Simulation summary

compound, symmetry, case, functional, remark, result, experimental value
dicobalt boride (Co2B), I4/mcm, -, GGA-PBEsol, -, density of states within about 0.4 eV of the Fermi level 1.034 states/eV per atom; spin polarisation near the Fermi level -51.63 %; largest spin moment on one atom 1.044 μB, "ordered moment 0.8 μB (tetragonal CuAl2-type, for Co)"
ThSbTe, P4/nmm, "Ba substituting for Th, 1 in 8", GGA-PBEsol, doubtful, density of states within about 0.4 eV of the Fermi level 0.392 states/eV per atom, -
MoCrC2, P63/mmc, -, LDA, -, density of states within about 0.4 eV of the Fermi level 0.373 states/eV per atom, -
TiAlO3, R3c, -, GGA-PBEsol, -, density of states within about 0.4 eV of the Fermi level 0.497 states/eV per atom; spin polarisation near the Fermi level 91.69 %; largest spin moment on one atom 0.876 μB; energy of mixing from Al2O3 and Ti2O3 in the R-3c structure 140.6 meV/atom, -
V2RuCoSi2, Pmn21, -, GGA-PBE, -, density of states within about 0.4 eV of the Fermi level 0.917 states/eV per atom, -
Ni4CuAl5, P4/m, -, GGA-PBEsol, -, density of states within about 0.4 eV of the Fermi level 0.364 states/eV per atom, -
AuGaAl, I-4m2, "point defect Ag_{Au}, doped with 12.5% silver and biaxially strained by +4.5% in the (001) plane", GGA-PBEsol, -, density of states within about 0.4 eV of the Fermi level 0.301 states/eV per atom, -
Co3NiSi8, Cmmm, "point defect Ge_{Si} (next to 2 Co and 2 Ni), with 12.5% germanium", r²SCAN, -, density of states within about 0.4 eV of the Fermi level 0.258 states/eV per atom, -
ThIrGa, P31m, -, LDA, -, density of states within about 0.4 eV of the Fermi level 0.637 states/eV per atom, -
Ag4OF, P2/m, -, SCAN, -, density of states within about 0.4 eV of the Fermi level 0.241 states/eV per atom, -
ordered Hf0.5Zr0.5N, P-6m2, "neutral point defect V_{Zr}, 36 atoms per supercell", GGA-PBE, -, density of states within about 0.4 eV of the Fermi level 0.265 states/eV per atom, -
HfVSi, P4/nmm, "point defect Zr_{Hf}, with 25% zirconium", rSCAN, -, density of states within about 0.4 eV of the Fermi level 0.458 states/eV per atom, -
ordered Si0.5Sn0.5, R3m, -, revTPSS, -, density of states within about 0.4 eV of the Fermi level 0.200 states/eV per atom, -
NbV5Sn2, P-4m2, -, GGA-PBE, doubtful, density of states within about 0.4 eV of the Fermi level 1.174 states/eV per atom, -
NaCl-type tin antimonide, -, -, LDA, -, density of states within about 0.4 eV of the Fermi level 0.480 states/eV per atom, -
Mn2Pd3Ni3, P-4m2, "Cu substituting for Mn (next to 4 Ni and 8 Pd), 1 in 8", GGA-PBE, -, density of states within about 0.4 eV of the Fermi level 0.985 states/eV per atom; spin polarisation near the Fermi level -20.95 %; net spin moment of the cell 36.28 μB; largest spin moment on one atom 3.757 μB, -